Simulation summary

crystal, space group, case, theory, remark, result, measured
CoBaSe2O8, No. 148, "O-site S (SO) (4-fold site), 1/24 substitution", r²SCAN, -, a 5.102 angstrom; length of lattice vector c 22.79 angstrom; average nearest-neighbor distance at the doped site 2.103 angstrom; change in average atomic volume 4.253 %, -
Pd6Ba2SiP, No. 166, "neutral P self-interstitial (P_i), 30-atom simulation cell", r2SCAN-L, -, electronic DOS in a window of about ±0.4 eV centered on the Fermi energy 0.349 states/eV per atom, -
Pb4GeSe5 (100), No. 79, 9.5 Å thin film, GGA-PBEsol, -, electron affinity χ 3.71 eV, -
Ag2BaBSe4 (100), No. 121, 13.6 Å thin film, r²SCAN, -, surface energy per unit area 0.42 J m-2, -
Nb10AgAu, C2/m, -, r²SCAN, -, electronic DOS in a window of about ±0.4 eV centered on the Fermi energy 0.906 states/eV per atom; energy relative to the composition-weighted average of Nb5Ag and Nb5Au in their Cmmm forms -3.192 meV/atom, -
Zr3Pt2NiAl3, P-62m, -, MACE-MPA-0 (machine-learned potential), -, bulk modulus B 140 GPa, -
Ti2TeSe6, -, "Te-site Sb (SbTe) in a sheet, 1/5 substitution", GGA-PBEsol, -, vacuum work function 5.39 eV, -
TiAl, Pmma, -, mBEEF, doubtful: it includes the strain energy of another functional's geometry, E_form -0.34 eV atom⁻¹, TiAl (P4/mmm): formation enthalpy = -72.8 kJ/mol (298 K)
Ag3Au (001), No. 63, 4.7 Å thin film, r²SCAN, -, vacuum work function 4.76 eV, -
MoN, No. 156, "Mo-site Sb (SbMo), 1/18 substitution", optPBE-vdW, doubtful: it includes the strain energy of another functional's geometry, substitution energy E_sub 3.89 eV, -
WHf2Si3C6, No. 156, -, HSE, -, electronic DOS in a window of about ±0.4 eV centered on the Fermi energy 0.139 states/eV per atom, -
AlCoRu, No. 216, "neutral Al-on-Ru antisite (AlRu), 24-atom simulation cell", rMS-RPBEl, -, electronic DOS in a window of about ±0.4 eV centered on the Fermi energy 0.733 states/eV per atom; spin polarization near EF -23.82 %; net μ_spin per cell 17.33 μ_B; largest local magnetic moment (spin contribution) 1.827 μ_B, -
HfTiSnS6, Cm, "sheet, 1 layer", PET-OMat-S+D3(BJ) (machine-learned potential), -, E_form -1.08 eV atom⁻¹, -
ordered Cd0.75Zn0.25Se, No. 25, "Zn-site Hg (HgZn), 1/4 substitution", M11, -, calculated largest eigenvalue gap in the neighborhood of the Fermi level 5.992 eV; calculated E_LUMO − E_HOMO 5.992 eV, -
Zr2Pd9Cu, P4/mmm, "Hf substituting for Zr, 1 in 4", r2SCAN+D3(BJ)-ATM, -, electronic DOS in a window of about ±0.4 eV centered on the Fermi energy 0.585 states/eV per atom, -
NiGeO3 (0001), No. 148, 4.5 Å thin film, LDA+U+SOC, -, largest local magnetic moment (spin contribution) 1.735 μ_B; maximum absolute local orbital moment 0.163 μ_B, -
YNiO3, Pnma, "(100) surface, 8.2 Å film", GGA-PBEsol, doubtful, surface energy per unit area 1.37 J m-2, -
Al9CoRuMo, No. 146, "Co-site Ni (NiCo), 1/4 substitution", HSE, "doubtful: the cells may be in different spin or electronic states, so their differences needn't come from the stated change", substitution energy E_sub -1.06 eV, -
Ni2ScB, No. 153, -, HSE, -, calculated E_LUMO − E_HOMO 0.000 eV, -
Pt3TiTe8, No. 164, "neutral Ti-on-Pt antisite (TiPt) (site 1 of 2), 36-atom supercell, elemental reference states", optB88-vdW, doubtful: it includes the strain energy of another functional's geometry, defect formation energy -0.75 eV, -
Ti13Si3, No. 25, -, WC, -, electronic DOS in a window of about ±0.4 eV centered on the Fermi energy 1.080 states/eV per atom, -
TiO2(B), C2/m, "P substituting for O (site 2 of 4), 1 in 24", r²SCAN, doubtful: the cell isn't fully relaxed, net μ_spin per cell 1 μ_B; largest local magnetic moment (spin contribution) 0.377 μ_B, -
V2Pd3, I4/mmm, "Co substituting for Pd (next to 4 Pd and 8 V), 1 in 15", r²SCAN, -, a 2.684 angstrom; length of lattice vector c 19.27 angstrom; average distance from the impurity site to the 12 nearest atoms 2.633 angstrom; change in average atomic volume -1.373 %, -
CdCu2SiS4, No. 31, "S-site Bi (BiS) (site 1 of 3), 1/16 substitution", HSE, doubtful, calculated largest eigenvalue gap in the neighborhood of the Fermi level 0.776 eV, "undoped CdCu2SiS4 (Pmn21): optical gap = 2.52 eV (at an unstated temperature, by diffuse reflectance spectroscopy)"
Pt4SrB, No. 191, -, r²SCAN, -, electronic DOS in a window of about ±0.4 eV centered on the Fermi energy 0.483 states/eV per atom, -
MnKSb (100), No. 129, 11.4 Å thin film, r²SCAN, not the ground state, net spin moment 1.53 Bohr magnetons per atom, -
InAl4PAs4, Cm, -, optB86b-vdW, -, calculated energy band gap 1.35 eV, -
CrMnF5, No. 15, "Mn-site Al (AlMn), 1/4 substitution", HSE, -, calculated E_LUMO − E_HOMO 1.644 eV; net μ_spin per cell 28 μ_B; largest local magnetic moment (spin contribution) 4.405 μ_B, -
Pd3NiSe4, P42/m, "neutral Ni interstitial, 32-atom cell", PBEsol+DMFT, -, maximum dynamically screened moment of a d shell in the paramagnetic state 0.579 μ_B; largest instantaneous d-shell moment m_inst 1.034 μ_B, -
ZrPt8, I4/mmm, "(100) surface, 8.4 Å film", r²SCAN, -, vacuum work function 5.33 eV, -
Ga4Pd3IrY2, No. 115, "Ir-site Pt (PtIr), 1/4 substitution", PET-OMat-S (machine-learned potential), -, substitution energy E_sub -0.54 eV, -
Bi2Sb2STe5, P-1, "Sn substituting for Sb, 1 in 6", HSE06+D3(BJ), -, substitution energy E_sub -0.23 eV, -